- TiNiAs (space group P63/mmc), on the lattice of HfNiAs: HSE06 net magnetization 0.07 Bohr magnetons per atom
- ScCuPb (space group F-43m), fixed ScAuPb cell: PET-MAD-S 1.6 (machine-learned potential) (remark: without LO-TO splitting) ω_max(Γ) 157 1/cm
- Ag4Ti2SeSTe4 (space group Cm): BEEF-vdW formation enthalpy -0.40 eV atom⁻¹
- InGa3As2Sb2 (space group Amm2), at 4 GPa: optB88-vdW computed electronic band gap 0.00 eV
- ScAuTe3 (space group Cmc21): r2SCAN+rVV10 computed electronic band gap 0.00 eV
- ZrPd3Au2 (space group Cmmm): SevenNet-l3i5 (machine-learned potential) Voigt–Reuss–Hill shear modulus 38.88 GPa, Hill-averaged Young's modulus 106.6 GPa, Poisson's ratio from the Hill-averaged bulk and shear moduli 0.371, isotropic aggregate VP 3.826 km s⁻¹, transverse acoustic velocity vT in polycrystalline form 1.733 km s⁻¹, Debye temperature derived from elastic moduli 225.4 K
- YFe2Ga2C (space group P4/mmm), (001) biaxial strain, ε = +3%: PET-OMat-S (machine-learned potential) energy relative to the unstrained structure 21.29 meV atom⁻¹, average in-plane stress (tensile positive) 7.493 GPa
- La2Ta3NbRu6 (space group I4mm): PBEsol formation enthalpy -0.27 eV atom⁻¹
- fluorite-type SrCl2 (space group Fm-3m), ε_[110] = -2.4%, uniaxial: SG4 computed electronic band gap 5.32 eV [observed: unstrained SrCl2 (Fm-3m): band gap 7.5 eV (Cl K and L2)]
- GePb2Te3 (space group P-3m1), at 4 GPa: CAM-B3LYP (remark: without LO-TO splitting) ω_max(Γ) 157 1/cm
- Ti3NbAl4 (space group C2/m): HSE06 formation enthalpy -0.45 eV atom⁻¹
- Au2AgCuIn2 (space group C2): HSE06 lowest optical phonon frequency at Γ (imaginary shown as negative) 31.24 1/cm
- Si4C3Ge (space group P-43m), (001) biaxial strain, ε = +3%: PBEsol mean atomic volume 13.0 Å³ per atom
- Ga2Al2N3P (space group Cmm2): r2SCAN lowest optical phonon frequency at Γ (imaginary shown as negative) 154.9 1/cm
- NaCl-type BaO: HSE06 computed electronic band gap 3.26 eV [observed: band gap 4.2 eV (single crystal)]
- Cd2AsBr (space group I-42d): r2SCAN directionally averaged hole effective mass (harmonic mean) 0.846 m₀